Calculated properties

r2SCAN+rVV10 run on AlGeSbO6 (space group No. 102) finished: average volume per atom = 9.8 Å3/atom
r2SCAN run on HfGe7O16 (space group No. 69) finished: average volume per atom = 9.7 Å3/atom
r2SCAN run on SrBi7Cu7RuO8Se8 (space group No. 6) finished: average volume per atom = 17.8 Å3/atom
r2SCAN+D4 run on Ta4S (space group P4/nmm) finished: average volume per atom = 17.6 Å3/atom
r2SCAN+rVV10 run on ordered ScSb0.25As0.75 (space group No. 221) finished: average volume per atom = 21.6 Å3/atom
r2SCANh run on TaBO4 (space group I41/amd) finished: average volume per atom = 8.8 Å3/atom; vs experiment: volume = 8.82 Å³/atom (diffraction)
r2SCAN+D4 run on Ga6Sb5Se6 (space group No. 3) finished: average volume per atom = 29.6 Å3/atom
r2SCAN run on Sr3Sc2Si3O12 (space group No. 230) finished: average volume per atom = 12.3 Å3/atom
r2SCAN run on WO3 (tungstic oxide) (space group No. 46) finished: average volume per atom = 13.6 Å3/atom; vs experiment: WO3 (P21/c): volume = 13.22 Å³/atom (diffraction)
r2SCAN run on YSc2PbN (space group No. 123) finished: average volume per atom = 19.4 Å3/atom
HSE06 run on Ca6NiCu5As6 (space group No. 189) finished: average volume per atom = 20.0 Å3/atom
HSE06 run on Si2PS4 (space group I-4) finished: average volume per atom = 38.0 Å3/atom
r2SCAN+rVV10 run on defect chalcopyrite zinc indium telluride finished: average volume per atom = 33.4 Å3/atom
r2SCAN+rVV10 run on Mn(SO4)(SeO3) (space group No. 147) finished: average volume per atom = 12.2 Å3/atom
r2SCAN run on Re9Al8Si10 (space group Pmm2) finished: average volume per atom = 13.4 Å3/atom
r2SCAN run on Ni3W7O20 (space group No. 12) finished: average volume per atom = 10.7 Å3/atom
r2SCAN run on Ti3CdTlB4 (space group R3m) finished: average volume per atom = 12.4 Å3/atom
r2SCAN run on Cr23C6-type Fe23B6 (space group Fm-3m) finished: average volume per atom = 10.4 Å3/atom; vs experiment: volume = 10.74 Å³/atom (diffraction)
r2SCAN+rVV10 run on Sn2Se3 (space group R-3m) finished: average volume per atom = 26.0 Å3/atom
r2SCAN run on La2IrAg (space group No. 11) finished: average volume per atom = 26.6 Å3/atom
r2SCAN+rVV10 run on Hg3Cd8MoS12 (space group No. 1) finished: average volume per atom = 24.9 Å3/atom
r2SCAN run on Zr3Ni5Pt4 (space group No. 12) finished: average volume per atom = 14.5 Å3/atom
r2SCAN+U run on LuBi3O6 (space group No. 8) finished: average volume per atom = 16.4 Å3/atom
r2SCAN+rVV10 run on In3PS3 (space group Pmn21) finished: average volume per atom = 26.2 Å3/atom
r2SCAN run on Ti3In2Pb (space group Pmma) finished: average volume per atom = 19.9 Å3/atom
r2SCAN+rVV10 run on TaNi2SbTe2 (space group No. 11) finished: average volume per atom = 22.3 Å3/atom
r2SCAN+rVV10 run on CsRbAg2PdTe3 (space group No. 57) finished: average volume per atom = 32.9 Å3/atom
r2SCAN run on In2P3N7 (space group No. 113) finished: average volume per atom = 10.8 Å3/atom
r2SCAN run on Ti10Si3B17 (space group No. 63) finished: average volume per atom = 9.3 Å3/atom
r2SCAN run on LiIrTeO6 (space group P-31c) finished: average volume per atom = 11.7 Å3/atom
r2SCAN run on ScIr3Ga2 (space group Cmmm) finished: average volume per atom = 14.7 Å3/atom
HSE06 run on Mg5Mn2O8 (space group No. 71) finished: average volume per atom = 10.0 Å3/atom